TiSiC2 (P3m1, #156) was studied in HSE06, where its calculated minimum direct band gap equals 1.734 eV.
Within LDA (VWN), antifluorite Li2Te (+2.4% strain applied along the [111] axis) is found to have a calculated minimum direct band gap of 2.971 eV.
Within LDA, KF (Fm-3m) is found to have an incompressibility of 44 GPa. In experiments on it, the bulk modulus is 30.5 GPa (NaCl structure, 298 K, adiabatic).
layered RhLiO2 (R-3m, #166) (-2% (0001) biaxial strain) was studied in PBE, where its cell volume per atom equals 9.7 Å³/atom.
cristobalite-type BPO4 (+3% (100) biaxial strain, out-of-plane dimension fixed) was studied in PBEsol, where its ⟨dNN⟩ equals 1.485 Å, its shortest O nearest-neighbour distance equals 1.468 Å and its longest O–neighbour distance in the first coordination sphere equals 1.545 Å.
Within PBEsol, SrBa3N2Br2 (Pm, #6) is found to have an average distance between Sr and its 3 nearest neighbours of 2.681 Å and an average distance between Ba and its 3 nearest neighbours of 2.745 Å.
half-Heusler TaFeSb (F-43m) was studied in PET-OMat-S+D3(BJ) (machine-learned potential), where its heat of formation equals -0.33 eV atom⁻¹.
AlB2-type YB2 (under 6 GPa) was studied in r2SCAN, where its cell volume per atom equals 11.7 Å³/atom. In the lab, YB2 (P6/mmm) at ambient pressure shows a volume of 12.12 Å³/atom (diffraction).
4H-Ag (under 5 GPa) was studied in PBEsol, where its ρph(300 K) in the ab plane equals 1.677 μΩ-cm, its e-ph resistivity at 300 K (I ∥ c) equals 1.549 μΩ-cm, its λ equals 0.120 and its conduction-electron mean free path at 300 K equals 53.11 nm. Experimentally, Ag (Fm-3m) at ambient pressure has an electron–phonon coupling constant of 0.1 (point-contact (transport-like) lambda, free-electron model, point-contact spectroscopy). Experimentally, Ag (fcc, Fm-3m) at ambient pressure has a resistivity of 1.6 μΩ cm (293 K) and a resistivity of 1.63 μΩ cm.
Within PET-OMat-S (machine-learned potential), NaCl-type BaS (-1.5% (111) biaxial strain) is found to have a cell volume per atom of 33.1 Å³/atom. As measured, unstrained BaS (Fm-3m) has a volume of 32.58 Å³/atom (diffraction).
Within SCAN, Zr2NbCN2 (I4mm) is found to have an electronic density of states near the Fermi level (within about 0.2 eV) of 0.295 states/eV per atom.
GaBSb2 (P-4m2, #115) was studied in PBEsol, where its elastic stiffness c44 equals 53.74 GPa, its Poisson's ratio (Voigt–Reuss–Hill average) equals 0.247, its Vickers hardness predicted by an empirical model equals 6.575 GPa, its polycrystalline longitudinal sound velocity equals 4.695 km s⁻¹, its shear sound speed (polycrystalline) equals 2.720 km s⁻¹ and its θD from elastic constants equals 316.7 K.
Pd3Mo (I4/mmm, #139) was studied in PET-MAD-S 1.6 (machine-learned potential), where its softest optical mode frequency at q = 0 (negative if unstable) equals 129.9 1/cm.
Within PBEsol, ZnMgSe2 (P3m1, #156) is found to have an incompressibility of 55 GPa.
Within PBEsol, rock-salt KCl (Fm-3m, #225) is found to have a Poisson's ratio (Voigt–Reuss–Hill average) of 0.273, a polycrystalline longitudinal sound velocity of 3.964 km s⁻¹, a shear sound speed (polycrystalline) of 2.217 km s⁻¹ and a θD from elastic constants of 235.2 K. Experimentally, it has a Poisson's ratio of 0.278 (NaCl structure, polycrystal, 298 K, Voigt-Reuss-Hill average of single-crystal constants, from single-crystal elastic constants), a longitudinal speed of sound of 3.88 km/s (298 K), a transverse speed of sound of 2.178 km/s (NaCl structure, polycrystal, derived from elastic constants and density, VRH average) and a Debye temperature of 230 K (low-temperature value).
Within PBEsol, B2 AlRh (-1.5% strain applied along the [111] axis) is found to have an electronic density of states near the Fermi level (within about 0.2 eV) of 0.254 states/eV per atom, a ⟨vF⟩ of 5.326 10⁵ m/s, an isotropically averaged Drude plasma energy of 4.918 eV, an in-plane Drude plasma frequency of 4.924 eV, a c-axis Drude plasma frequency of 4.908 eV and a (ρλ)_avg over directions of 17.00 10⁻¹⁶ Ω m².